formula  space group  system  theory  remark  result  experiment
MgO4V2  I4_1/amd, No. 141  (001) in-plane biaxial strain of +1%  CHGNet 0.3.0 (machine-learned potential)  -  atomic volume 11.3 Å³ per atom  unstrained MgO4V2 (Fd-3m): volume = 10.66 Å³/atom (diffraction)
BrCs2F6Se  Fm-3m, No. 225  -  GGA-PBEsol  -  mean density of states in a window of roughly ±0.2 eV centred on E_F 0.393 states/eV per atom  -
Sn3Ge2SiN8  C2/m  -  PET-OMat-S (machine-learned potential)  -  atomic volume 11.6 Å³ per atom  -
GaO7VY2  Cm, No. 8  ε_[010] = -0.75%, uniaxial  GGA-PBEsol  -  lattice parameter along the a axis 6.892 angstrom; b-axis lattice constant 9.172 angstrom; lattice constant c 5.066 angstrom; D_calc 4.351 g/cm³; average nearest-neighbor distance 1.843 angstrom; shortest V–X distance (X in the first shell) 1.676 angstrom  -
Ge3Si2Sn  I-4m2, No. 119  -  DFT-LDA  -  enthalpy of formation 0.06 eV per atom  -
ZrSnSe4  -  sheet, -1.2% uniaxial strain in its plane, at right angles to a shortest lattice vector  SevenNet-0 (machine-learned potential)  -  strain energy per atom 0.553 meV atom⁻¹; uniaxial stress as force per unit width (positive for tension) -0.348 N/m  -
beta-quartz O2Si  -  -  r2SCAN meta-GGA  -  lattice parameter along the a axis 5.062 angstrom; lattice constant c 5.544 angstrom; D_calc 2.433 g/cm³; average nearest-neighbor distance 1.609 angstrom; shortest O–X distance (X in the first shell) 1.609 angstrom; longest O–X distance (X = first-shell neighbor) 1.609 angstrom  a = 5.01, c = 5.47 Å (β-quartz, high-temperature phase), density = 2.52 g/cm³ (α-quartz (high-temperature form))
CHf4NSn2  P-3m1, No. 164  in the unit cell of Ti4Sn2CN  SCAN  -  mean density of states in a window of roughly ±0.2 eV centred on E_F 0.270 states/eV per atom  -
SrZn2  P6/mmm  at 3 GPa  r2SCAN meta-GGA  -  avg. Fermi velocity v_F 5.892 10⁵ m/s  -
AsGaIn2Sb2  P3m1, No. 156  -  PBE+D3(BJ)  -  atomic volume 31.2 Å³ per atom  -
BiS3Sb  R3m, No. 160  -  r2SCAN+D3(BJ)  -  incompressibility 37 GPa  -
rhombohedral BaO3Ti  R3m, No. 160  -  GGA-PBEsol  -  energy relative to the Amm2 phase -0.33 meV atom⁻¹  -
Mg6Zn2Te7Se  Imm2  -0.75% biaxial strain in the (001) plane  GGA-PBEsol  -  hole effective mass (harmonic mean over directions) 0.284 mₑ; strain energy per atom 0.882 meV atom⁻¹; average in-plane normal stress (+ tensile, − compressive) -0.740 GPa  -
LaLuF6  P2/m  -  PBE0  -  calculated smallest direct gap 9.813 eV  -
ReS3SeW  P3m1, No. 156  -  MACE-MPA-0 (machine-learned potential)  doubtful: it includes the strain energy of another functional's geometry  enthalpy of formation -0.47 eV per atom  -
CCr2N2Nb  P3m1, No. 156  -  r2SCAN meta-GGA  -  calculated energy band gap 0.00 eV  -
N3Ti2Zr  P2/m, No. 10  +2.4% strain along [010], no Poisson relaxation  GGA-PBEsol  -  mean density of states in a window of roughly ±0.4 eV centred on E_F 0.419 states/eV per atom; strain energy per atom 8.387 meV atom⁻¹; tension-positive uniaxial stress 11.03 GPa  -
AsGeO3  Fm-3m, No. 225  in the unit cell of PbAsO3  GGA-PBEsol  -  average nearest-neighbor distance 2.082 angstrom; mean Ge-site bond distance (CN = 12) 2.799 angstrom  -
Al2CoPt  P3m1, No. 156  -  EAM (force field)  doubtful: it relaxed to a cell whose proportions differ from the given one's by over 8%  Hill shear modulus 44.01 GPa; E_Hill 118.2 GPa; second-order elastic constant C11 218.3 GPa; second-order elastic constant C12 118.6 GPa; second-order elastic constant C13 85.97 GPa; second-order elastic constant C33 148.3 GPa  -
TiMoS4  P-6m2  -3% biaxial strain in the (0001) plane  GFN1-xTB (tight binding)  doubtful: it relaxed to a cell whose proportions differ from the given one's by over 8%  strain energy per atom 19.11 meV atom⁻¹; average in-plane normal stress (+ tensile, − compressive) -6.215 GPa  -
Ag7LiO4  C2/m, No. 12  -  PBE+D3(BJ)  -  hole effective mass (harmonic mean over directions) 0.474 mₑ  -
MoSi6W2  C2/m, No. 12  ε_[100] = +1.5%, uniaxial  rev-vdW-DF2  -  mean density of states in a window of roughly ±0.2 eV centred on E_F 0.101 states/eV per atom  -
ordered CdS0.8Se0.2  Cm, No. 8  (010) in-plane biaxial strain of +2%  PET-OMAD-S (machine-learned potential)  -  atomic volume 25.9 Å³ per atom  -
CdMnS2  R3m, No. 160  -  GGA-PBEsol  not the ground state  atomic volume 22.9 Å³ per atom  -
Cd2PCl  R3m  -  PBE+D3(BJ)  -  lowest optical phonon frequency at Γ (imaginary shown as negative) 32.63 cm-1  -
MoSSe  -  sheet, +1.5% biaxial strain in its plane  DFT-LDA  -  calculated energy band gap 1.20 eV  -
CdGeSb2Se5  P3m1, No. 156  (0001) biaxial strain, ε_∥ = +1%, ε_⊥ = 0  HSE06@PBE  doubtful: the step to a band edge, which was taken from another method's bands, may not hold here  calculated energy band gap 0.56 eV  -
GeHf5N8  Pm, No. 6  -  PET-MAD-S 1.6 (machine-learned potential)  -  lowest optical phonon frequency at Γ (imaginary shown as negative) 57.21 cm-1  -
Al3AsP2  P3m1, No. 156  (10-10) in-plane biaxial strain of +2.25%  GGA-PBEsol  -  lowest optical phonon frequency at Γ (imaginary shown as negative) 76.38 cm-1  -
ordered HgS0.5Te0.5  R3m, No. 160  ε_[11-20] = -0.75%, uniaxial  optB88-vdW  -  mean density of states in a window of roughly ±0.2 eV centred on E_F 0.090 states/eV per atom; strain energy per atom 0.158 meV atom⁻¹; tension-positive uniaxial stress -0.215 GPa  -
O3-CoNaO2  -  ε_[1-100] = +1%, uniaxial  GGA-PBEsol  doubtful  calculated smallest direct gap 0.906 eV  -
HfO6Pb2Zr  I4mm, No. 107  -  PW91  -  electron effective mass m* 0.33 mₑ  -